Compound, Symmetry, Case, Functional, Volume per atom [A^3/atom], experiment
β-TeO3, -, -, DFT-PBEsol, 12, volume = 11.35 Å³/atom (diffraction)
Cd3HgSn4S4, #8, under uniaxial strain of -1% in the [001] direction, DFT-PBEsol, 24, -